Calculated properties

Compound	Space group	System	measured	Functional	Result
CsCl-type CsBr	-	-	a = 4.29 Å (CsCl type), density 4.4 g/cm³ (CsCl type)	GGA-PBEsol	a-axis length 4.234 Å; theoretical density 4.654 g/cm^3; mean nearest-neighbor separation 3.667 Å; shortest interatomic contact 3.667 Å
Mg2AsCl	P3m1	Si replacing As, 1 in every 9, with -1.2% equibiaxial strain parallel to (0001) in the ordered crystal's frame	-	GGA-PBEsol	a-axis length 3.984 Å; lattice parameter c 6.579 Å; ⟨d⟩ from the doped site to its 6 NNs 2.600 Å; per-atom volume change ΔV/V_0 0.691 %
Ti3WO8	Cmmm	-	-	GGA-PBEsol	a-axis length 6.540 Å; lattice constant b 6.657 Å; lattice parameter c 5.857 Å
CuO	P4_2/mmc	Cl replacing O, 25% Cl doping, +1% biaxial strain in the (001) plane	-	GGA-PBE	a-axis length 2.988 Å; lattice parameter c 5.665 Å; ⟨d⟩ from the doped site to its 4 NNs 2.250 Å; per-atom volume change ΔV/V_0 10.20 %
YSc2N3	P-3m1	C substituting for N (site 3 of 3), 16.7% C	-	GGA-PBE	a-axis length 3.299 Å; lattice parameter c 16.31 Å; ⟨d⟩ from the doped site to its 6 NNs 2.364 Å; per-atom volume change ΔV/V_0 1.901 %
In3GaN4	Pm	-	-	DFT-LDA	a-axis length 5.543 Å; lattice constant b 3.409 Å; lattice parameter c 5.939 Å; conventional unit-cell parameter β 90.11 °
Sn5S3Se7	P3m1	P substituting for Se (site 6 of 7), 14.3% P	-	rev-vdW-DF2	a-axis length 3.878 Å; lattice parameter c 28.60 Å; ⟨d⟩ from the doped site to its 3 NNs 2.551 Å; per-atom volume change ΔV/V_0 -2.629 %
CuNiCo	P3m1	Mn replacing Cu, doped with 25% manganese	-	GGA-PBEsol	a-axis length 2.479 Å; lattice parameter c 6.082 Å; ⟨d⟩ from the doped site to its 12 NNs 2.495 Å; per-atom volume change ΔV/V_0 0.987 %
CdSbS2Cl	Pnma	-	a = 9.585, b = 3.991, c = 12.443 Å (293 K, diffraction, on the paper's own axes)	GGA-PBE	a-axis length 9.682 Å; lattice constant b 3.958 Å; lattice parameter c 12.82 Å
PtTe2	P-3m1	-	a = 4.01, c = 5.201 Å (CdI2 type)	GGA-PBEsol	a-axis length 4.043 Å; lattice parameter c 5.144 Å
Pt2Ti2GeSi	Pmn2_1	Ga replacing Si, site fraction 1/4	-	r²SCAN	a-axis length 3.847 Å; lattice constant b 6.388 Å; lattice parameter c 7.471 Å; ⟨d⟩ from the doped site to its 9 NNs 2.632 Å; per-atom volume change ΔV/V_0 0.670 %
GeSi5	C2/m	P replacing Si (site 2 of 5), site fraction 1/30	-	GGA-PBEsol	a-axis length 14.27 Å; lattice constant b 3.854 Å; lattice parameter c 9.191 Å; ⟨d⟩ from the doped site to its 4 NNs 2.354 Å; per-atom volume change ΔV/V_0 -0.577 %